Computed values

crystal & space group & theory & V/N [Å³/atom] & lab value \\
\hline
orthorhombic CaLu₂O₄ & Pnma & r2SCAN & 13.1 & volume 13.29 Å³/atom (diffraction) \\
orthorhombic TlCl (thallium chloride) & Cmcm & r2SCAN+rVV10 & 29.4 & TlCl (Pm-3m): volume 29.68 Å³/atom (diffraction) \\
orthorhombic Ti₂Se₂S & Immm & PBEsol & 18.3 & - \\
rhombohedral Tl₄BSe₃Cl & R3m & r2SCAN & 30.4 & - \\
TiGe2O6 & Cmmm & r2SCAN & 9.7 & - \\
monoclinic BiTaO₄ (bismuth tantalate) & C2/c & r2SCAN+D3 & 13.8 & BiTaO4 (Pnna): volume 13.72 Å³/atom (diffraction) \\
cubic LiY₂TcH₆ & Fm3̄m & r2SCAN & 9.7 & - \\
orthorhombic La₂MgCu₂ & Cmmm & r2SCAN & 24.9 & La2MgCu2 (P4/mbm): volume 24.86 Å³/atom (diffraction) \\
trigonal GaGeTe (gallium germanium telluride) & P3̄m1 & r2SCAN+rVV10 & 27.6 & - \\
chalcopyrite-type zinc silicon phosphide & - & r2SCAN & 18.9 & - \\
rhombohedral SrTeO₃ (strontium tellurite) & R3m & HSE06 & 18.9 & SrTeO3 (C2): volume 17.89 Å³/atom (295 K, diffraction) \\
trigonal CuSbPoI₂ & P3m1 & HSE06+D3 & 32.4 & - \\
tetragonal CsLuF₄ & P4/nmm & r2SCAN & 19.9 & - \\
cubic NaHg₃ & Pm3̄m & r2SCAN & 24.8 & - \\
Ca(ClO2)2 & C2/m & r2SCAN & 14.8 & Ca(ClO2)2 (Ccce): volume 14.84 Å³/atom (293 K, diffraction) \\
tetragonal SrAu₂Zn₂ & I4/mmm & r2SCAN & 21.4 & - \\
PbS & P63/mmc & r2SCAN & 27.1 & PbS (Fm-3m): volume 25.86 Å³/atom (120 K, diffraction) \\
orthorhombic RbPb₂F₅ & Immm & HSE06 & 19.3 & - \\
trigonal GeBr₂ (germanium dibromide) & P3̄m1 & rev-vdW-DF2 & 29.4 & GeBr2 (P21/c): volume 30.49 Å³/atom (diffraction) \\
low-cristobalite aluminum phosphate & C222₁ & r2SCAN & 14.6 & AlPO4 (P3121): volume 12.86 Å³/atom (diffraction) \\
cubic Ti₂RuIr & Fm3̄m & PBEsol & 14.3 & - \\
InGa5B2O12 & Pmn21 & r2SCAN & 9.6 & - \\
rhombohedral gallium fluoride & - & r2SCAN & 11.5 & volume 11.77 Å³/atom (293 K, diffraction) \\
monoclinic Al₂TiO₅ (aluminum titanate) & Cm & r2SCAN & 9.8 & - \\
Lu2(CN2)3 & C2/m & rev-vdW-DF2 & 15.3 & Lu2(CN2)3 (R32): volume 15.16 Å³/atom (293 K, diffraction) \\
rhombohedral Li₄(O₂)F₃ & R3̄m & r2SCAN & 8.3 & - \\
alpha-sodium metavanadate & - & r2SCAN+rVV10 & 13.4 & NaVO3 (Cc): volume 13.74 Å³/atom (diffraction) \\
orthorhombic Rb₄Ag₂CdTe₄ & Amm2 & r2SCAN+rVV10 & 36.6 & - \\
hexagonal NbRhSb & P6₃mc & r2SCAN & 17.9 & - \\
SrZnSb2 & P21/m & r2SCAN+rVV10 & 27.6 & SrZnSb2 (Pnma): volume 28.08 Å³/atom (diffraction) \\
orthorhombic PdAg₄Cd₂In₂ & Fmmm & r2SCAN & 18.7 & - \\
tetragonal K₄Sr₂As₂O & I4/mmm & r2SCAN+rVV10 & 26.6 & - \\